InGaN2 in Cm, Sn substituting for Ga (site 2 of 3), 1 in 9
functional: r²SCAN
substitution energy: 1.88 eV

LaY in P6_3/mmc, (10-10) surface plane, thickness t = 9.6 Å
functional: GGA-PBEsol
remark: doubtful: it includes the strain energy of another functional's geometry
surface energy σ: 0.96 J/m^2

Ba2PCl in R-3m, (11-20) surface plane, thickness t = 6.8 Å
functional: HSE06@PBE
electron affinity χ: 2.06 eV

Ti3MoAl8 in Amm2, neutral interstitial carbon atom, supercell size: 36 atoms, reference: pure elements
functional: MS2
remark: doubtful: it includes the strain energy of another functional's geometry
E_f: 0.42 eV

Cs2Pb2Br5Cl in I4/mmm
functional: GGA-PBEsol
cell volume per atom: 39.5 Å³ per atom

AgCuAl3 in P3m1, (11-20) surface plane, thickness t = 4.2 Å
functional: LDA
remark: doubtful: it includes the strain energy of another functional's geometry
surface energy σ: 1.08 J/m^2

Ag3Cu3N2 in P-4m2, Pb substituting for Ag (site 2 of 2), 1 in 12
functional: GGA-PBE
substitution energy: 0.37 eV

ScPb2NbO6 in Amm2, neutral oxygen-site vacancy (next to 2 Sc), 30-site supercell
functional: optB88-vdW
calculated largest gap near EF: 1.684 eV
calculated occupied-unoccupied gap: 1.071 eV
observed: undoped ScPb2NbO6 (alloy, Pm-3m): band gap 3.2 eV (optical absorption edge)

NbBi in I4_1md, (1 1 0) surface plane, thickness t = 4.1 Å
functional: WC
remark: doubtful: it includes the strain energy of another functional's geometry
surface energy σ: 0.97 J/m^2

La3PTe2 in I4/mmm
functional: MACE-MPA-0 (machine-learned potential)
cell volume per atom: 31.8 Å³ per atom

LaYAl2O6 in R32, Hf substituting for Y, 1 in 4
functional: r²SCAN
calculated largest gap near EF: 4.835 eV
calculated occupied-unoccupied gap: 0.000 eV

TaWCN in Pmm2, bismuth atom occupying a tantalum lattice site, with 25% bismuth
functional: GGA-PBE
near-Fermi-level density of states (DOS, window half-width ≈ 0.4 eV): 0.286 states/eV per atom